How well do first-principles methods describe cubic Laves phase ZrFe2?

Net moment. Calculations give 0.952 μB/atom with PW91, 0.973 μB/atom with DFT (PBEsol), 0.913 μB/atom with LDA (VWN), 1.337 μB/atom with B3LYP, 0.996 μB/atom with DFT (PBE), 1.33 μB/atom with HSE06 hybrid DFT, 1.187 μB/atom with r2SCAN meta-GGA, 0.926 μB/atom with optB88-vdW, 1.347 μB/atom with r2SCAN0, 1.297 μB/atom with r2SCANh, 0.99 μB/atom with PBE+D3, 1.303 μB/atom with PBE0, 0.792 μB/atom with DFT-LDA and 1.003 μB/atom with optB86b-vdW. In the lab it is 1.153 μB (saturation moment per atom, single crystal, 4.2 K, saturation magnetization), 1.07 μB (saturation moment per atom, C15) and 1.04 μB (saturation moment per atom, cubic Laves, polycrystal, 4.2 K, saturation magnetization).

Volume. Calculations give 15.67 Å³/atom with PBE0, 15.75 Å³/atom with HSE06 hybrid DFT, 13.05 Å³/atom with DFT-LDA, 14.92 Å³/atom with r2SCAN meta-GGA, 15.04 Å³/atom with HSE06+D3, 14.47 Å³/atom with DFT (PBE), 14.31 Å³/atom with optB88-vdW, 14.56 Å³/atom with mBEEF, 14.64 Å³/atom with rVV10, 15.31 Å³/atom with vdW-DF2, 13.9 Å³/atom with PBEsol, at 300 K with vibrations, on the crystal relaxed again in that, 15.43 Å³/atom with r2SCANh, 13.81 Å³/atom with DFT (PBEsol) and 16.13 Å³/atom with LAK. Experiment gives 14.83 Å³/atom (diffraction).

Young's modulus. Calculations give 184 GPa with optB86b-vdW, 163 GPa with optB88-vdW, 176 GPa with HSE06 hybrid DFT, 186 GPa with DFT (PBE), 194 GPa with HSEsol, 185 GPa with revPBE, 216 GPa with r2SCAN+rVV10, 213 GPa with r2SCAN+D4, 195 GPa with DFT (PBEsol), 208 GPa with revTPSS, 180 GPa with rev-vdW-DF2, 192 GPa with DFT-LDA, 186 GPa with BEEF-vdW and 210 GPa with r2SCAN meta-GGA. Measurements give 186 GPa (polycrystal, sound velocities).